Calculated properties

Task: estimate the r2SCAN+D4 result for CuAgAl$_2$Br$_8$ [C2, no. 5].
Answer: mean electron mass 0.36 m_e

Task: estimate the rVV10 result for Na$_2$TiTeO$_6$ [R3, no. 146] (biaxial ε$_∥$ = -0.8%, (0001) plane).
Answer: calculated smallest direct gap 2.883 eV

Q: What does DFT-r2SCAN give for δ-TaNO (biaxial ε$_∥$ = -3%, (001) plane)?
A: The calculated band gap is 2.2 eV.
Experimentally, unstrained TaNO (P21/c) has a band gap of 2.5 eV.

Q: What does DFT-PBEsol give for K3SbTe4 [I-43m]?
A: The lowest optical phonon at the zone centre (negative if imaginary) is 28.56 cm⁻¹.

Task: estimate the DD-r2SCANH result for Hf3TiO8 [P-43m].
Answer: calculated band gap 5.8 eV

Task: estimate the SCAN result for D022 tantalum trialuminide (biaxial ε$_∥$ = +2%, (001) plane).
Answer: density of states within about 0.2 eV of the Fermi level 0.157 states/eV per atom, mean Fermi velocity 3.200 10⁵ m/s, energy relative to the unstrained cell 12.48 meV/atom and mean in-plane stress, positive in tension 6.113 GPa

Task: estimate the MACE-MPA-0 (machine-learned potential) result for ε1-copper germanide [Pmmn, no. 59] (uniaxial ε_[001] = -1.5%, ε$_⊥$ = 0).
Answer: energy relative to the unstrained cell 1.721 meV/atom and uniaxial stress, positive in tension -2.944 GPa

Q: What does HSEsol give for B$_4$N$_2$AsP [Pm, no. 6] (remark: doubtful)?
A: The calculated band gap is 0.3 eV.

Q: What does DFT-PBEsol give for GaAl$_2$N$_3$ [Imm2, no. 44]?
A: The mean electronic relative permittivity is 5.010 and the long-wavelength refractive index (mean over directions) is 2.238.
When GaAl2N3 (alloy, P63mc) is measured, the refractive index is 2.211 (film, along c, prism coupling at 632.8 nm).

Task: estimate the DFT-PBEsol result for Rh2CuAl5 [Pm].
Answer: elastic Debye temperature 486.2 K

Task: estimate the DFT-r2SCAN result for MgRuO$_4$ [Pnc2, no. 30] (biaxial ε$_∥$ = +0.8%, (001) plane).
Answer: longest distance from Mg to its first shell of neighbours 2.099 Å and strain normal to the (001) plane -0.877 %

Task: estimate the DFT-r2SCAN result for V4GaC2As [P-6m2].
Answer: lattice constant a 3.015 Å, lattice constant c 11.99 Å, density 6.552 g/cm³ and mean distance to the nearest neighbour 2.177 Å